Simulation summary

| crystal | symmetry | case | method | remark | result | experiment |
|---|---|---|---|---|---|---|
| ReMo3S6Se2 | P3m1 | - | GFN1-xTB (tight binding) | doubtful: it relaxed to a cell whose proportions differ from the given one's by over 8% | DOS near EF (about ±0.4 eV) 0.247 states/eV per atom | - |
| rhombohedral CsGeCl3 | R3m | on the lattice of CsGeBr3 | DFT-PBE | - | computed lowest direct bandgap 2.122 eV | - |
| Bi2Sb2Se3Te3 | Pm | -1.5% biaxial strain in the (001) plane | DFT-HSE06 | - | computed band-gap energy 0.51 eV | - |
| MoSTe | - | isolated sheet, -2% biaxial strain in its plane | PET-OMat-S (machine-learned potential) | without LO-TO splitting | highest-frequency Γ mode without LO–TO splitting 427 cm⁻¹ | - |
| Pt4Si3Ge | Pm | -3% biaxial strain in the (001) plane | DFT-r2SCAN | - | DOS near EF (about ±0.2 eV) 0.228 states/eV per atom; strain-induced change in total energy 25.44 meV atom⁻¹; mean in-plane stress σ∥ (positive = tensile) -8.943 GPa | - |
| ordered In0.4Ga0.6P0.4As0.6 | Cm | - | DFT-PBEsol | - | harmonic average of the effective mass of holes over crystal directions 0.077 m0 | - |
| InKF4 | I-4m2 | - | DFT (LDA) | doubtful | harmonic average of the effective mass of holes over crystal directions 3.968 m0 | - |
| NiCoGeS4 | Cm | - | DFT-PBEsol | - | heat of formation -0.40 eV atom⁻¹ | - |
| ordered GeS0.5Se0.5 | P21/m | - | rev-vdW-DF2 | - | D_calc 4.768 g cm⁻³; avg. NN distance rNN 2.493 Å | - |
| ordered Sn1.5Ge0.5C | I-4m2 | - | PET-MAD-S 1.6 (machine-learned potential) | - | average volume per atom 19.6 Å3/atom | - |
| wurtzite AlSb | - | - | r2SCAN+D4 | - | average volume per atom 29.2 Å3/atom | AlSb (F-43m): volume 28.86 Å³/atom (diffraction) |
| FeSrO2 | P4/mmm | spins ferromagnetic | DFT (LDA) | - | average volume per atom 12.3 Å3/atom | FeSrO2 (P4/mmm): volume 13.84 Å³/atom (diffraction) |
| HfSiC2 | P63mc | - | GLLB-SC | - | harmonic average of the effective mass of holes over crystal directions 0.641 m0 | - |
| CdMnBa2O4 | P4/mmm | -1.2% biaxial strain in the (001) plane | DFT-PBEsol | - | average volume per atom 16.8 Å3/atom | - |
| CuY2O4 | I4/mmm | - | PET-OMat-S (machine-learned potential) | - | average volume per atom 12.6 Å3/atom | - |
| Al3N2P | P3m1 | - | DFT-r2SCAN | - | DOS near EF (about ±0.2 eV) 0.083 states/eV per atom | - |
| demicheleite-(Cl) (BiSCl) | - | at 1.5 GPa | PBE+D3(BJ) | - | CBM effective mass 0.92 m0 | - |
| wurtzite ZnS | - | - | PBEsol+D3(BJ) | - | computed lowest direct bandgap 2.610 eV | band gap 3.91 eV (2H, 2 K, gap at Gamma) |
| MoTiN2 | P3m1 | - | DFT-PBEsol | - | heat of formation -0.94 eV atom⁻¹ | - |
| VNiNaF6 | P42nm | - | DFT-r2SCAN | - | highest spin moment of any atom 1.830 Bohr magnetons | - |
| CoGe2 | Cmce | +1% biaxial strain in the (001) plane | PET-MAD-S 1.6 (machine-learned potential) | - | strain-induced change in total energy 1.959 meV atom⁻¹; mean in-plane stress σ∥ (positive = tensile) 2.247 GPa | - |
| TaP | P-6m2 | - | DFT-PBE | - | lowest optical phonon frequency at Γ (imaginary shown as negative) 329.5 cm⁻¹ | - |
| MgCdS2 | R3m | +2% biaxial strain in the (0001) plane | DFT-PBEsol | - | average volume per atom 24.2 Å3/atom | - |
| stannite Cu2MnSnSe4 | I-42m | - | optB86b-vdW | doubtful: it includes the strain energy of another functional's geometry | heat of formation -0.27 eV atom⁻¹ | - |